formula, symmetry, case, method, remark, result, expt.
InAl4Sb5, R3m, at 1 GPa, vdW-DF2, doubtful: the result may owe much to the strain of another method's geometry, calculated minimum direct energy gap 0.873 eV, -
cubic perovskite SrSnO₃, -, "[111] axis strained by +2%, remaining dimensions unchanged", PBE, -, mean distance to the closest neighbouring atom 2.237 Å; shortest Sr nearest-neighbour distance 2.908 Å; maximum distance from Sr to its first-shell neighbors 2.946 Å, -
Au₃AsSe₄, #121, -, LDA, -, N(E) within ~0.2 eV of E_F 0.516 states/eV per atom, -
SiGe, #8, "+1.6% equibiaxial strain in (010), other strain components zero", MACE-MPA-0 (machine-learned potential), without LO-TO splitting, highest Γ-point phonon frequency 382 1/cm, "Si0.5Ge0.5 (diamond-type random alloy, Fd-3m): highest zone-centre phonon = 490 cm⁻¹ (film, 300 K, Raman scattering)"
tetragonal WO₃, #130, "+3% equibiaxial strain in (100), other strain components zero", PBE, doubtful, hole effective mass m_h* harmonically averaged over directions 1.663 m_e, -
GaAl₅Sb₆, #156, -, LDA, -, average electron effective mass 0.08 m_e, -
YTaFe₄, #187, moments aligned ferromagnetically, revPBE, -, N(E) within ~0.4 eV of E_F 0.953 states/eV per atom; spin polarisation of the electronic states near the Fermi level -9.89 %; max. atomic spin moment m_s 1.971 μB, -
PbSnO₂, -, "atomically thin sheet, +1.6% equibiaxial in-plane strain", PBE, -, average electron effective mass 0.53 m_e, -